2H-silicon carbide, B4-type starting model by PBE+D3 -> calculated lowest direct bandgap 4.007 eV [experimental value: SiC (cubic, F-43m): smallest direct gap 6.0 eV (300 K)]
wurtzite gallium nitride, +1% uniaxial deformation along [112̄0] by GFN1-xTB (tight binding) -> energy relative to the unstrained structure 0.592 meV/atom, stress along the uniaxial loading direction (positive for tension) 1.458 GPa
NaInO [P4/mmm] by MACE-MPA-0 (machine-learned potential) -> mean atomic volume 17 Å^3/atom
ordered Cd₀.₅Hg₀.₅Te [R3m] by r2SCAN -> formation enthalpy -0.4 eV per atom
A-type yttria by LDA -> calculated lowest direct bandgap 4.547 eV [experimental value: Y2O3 (Ia-3): band gap 5.6 eV (approximate)]
Sn3Si7 [R3m] by GFN1-xTB (tight binding) -> G_VRH 29.34 GPa, aggregate Young's modulus Y (VRH) 76.53 GPa, c11 102.1 GPa, c12 41.05 GPa, c13 42.29 GPa, c33 135.6 GPa
CuYS₂O₈ [Amm2] by LDA -> mean atomic volume 12 Å^3/atom
Mo₃WS₃Se₅ [P3m1] by PBE+D3(BJ) -> mean atomic volume 19 Å^3/atom
Ga₃PAs₂ [P3m1] by GW (G0W0 from PBE) -> calculated lowest direct bandgap 0.954 eV
GaInAlN3 [C2/m] by PET-OMat-S+D3(BJ) (machine-learned potential) -> wavenumber of the lowest-lying optical phonon at the Brillouin zone centre (negative if imaginary) 108.7 cm-1
NbRu2IrO8 [Imm2] by MACE-MPA-0 (machine-learned potential) (remark: without LO-TO splitting) -> ω_max(Γ) 694 cm-1
CoLi₂GeO₄ [P2/m], +2% uniaxial deformation along [010] by PBEsol -> distance from germanium to the furthest atom in its first coordination sphere 1.975 Å, average transverse strain -0.467 %
GaIn₅Se₆, two-dimensional (2D) nanosheet, strained +0.75% along both in-plane axes by PBEsol -> calculated lowest direct bandgap 1.572 eV
Sn₂ZrPd₂Ca [R3m] by PBE -> crystal density 6.817 g/cm3, nearest-neighbor distance averaged over all atoms 2.767 Å, cell parameter a 4.614 Å, cell parameter along the c axis 23.06 Å, average Pd-site bond length (8 nearest neighbors) 2.848 Å
Ni₃Co₃Fe₂ [P4mm] by PBEsol -> cell parameter a 3.487 Å, cell parameter along the c axis 6.960 Å, crystal density 9.114 g/cm3, nearest-neighbor distance averaged over all atoms 2.454 Å, shortest Ni–neighbor distance in the first coordination shell 2.460 Å, distance from nickel to the furthest atom in its first coordination sphere 2.484 Å
MoPbSe₄ [P3m1] by rev-vdW-DF2 -> formation enthalpy -0.1 eV per atom
Ga3PBiSb [Cm] by LDA (remark: doubtful) -> electronic DOS in a window of about ±0.2 eV centered on the Fermi energy 0.030 states/eV per atom
ordered In₀.₅Al₀.₅P [R3m], +2.4% uniaxial deformation along [112̄0] by HSE03 -> calculated band gap Eg 1.6 eV [experimental value: In0.5Al0.5P (alloy, F-43m): smallest direct gap 2.69 eV (film, 5 K)]
ordered Ge₁.₅Si₁.₅N₄ [R3] by LDA -> calculated lowest direct bandgap 2.983 eV
Ti2CN [R-3m], -3% biaxial strain in the (0001) plane by PBE -> electronic DOS in a window of about ±0.2 eV centered on the Fermi energy 0.315 states/eV per atom, energy relative to the unstrained structure 33.12 meV/atom, avg. in-plane stress (+ = tension) -18.67 GPa
In₂GeS [R3m] by r2SCAN+SOC -> electronic DOS in a window of about ±0.2 eV centered on the Fermi energy 0.158 states/eV per atom, mean Fermi speed 3.762 10⁵ m/s
cesium bromide (CsBr) [Pm3̄m], at the lattice parameters of CsCl by GW (G0W0 from PBE) -> calculated lowest direct bandgap 6.692 eV [experimental value: unstrained CsBr (CsCl type, Pm-3m): band gap 7.3 eV (mostly low-temperature values)]
clausthalite (lead selenide), +0.8% (001) biaxial strain by PW91 -> wavenumber of the lowest-lying optical phonon at the Brillouin zone centre (negative if imaginary) 23.87 cm-1
magnesium telluride (MgTe) [F4̄3m] by HSE06 -> calculated band gap Eg 3.3 eV [experimental value: band gap 3.6 eV]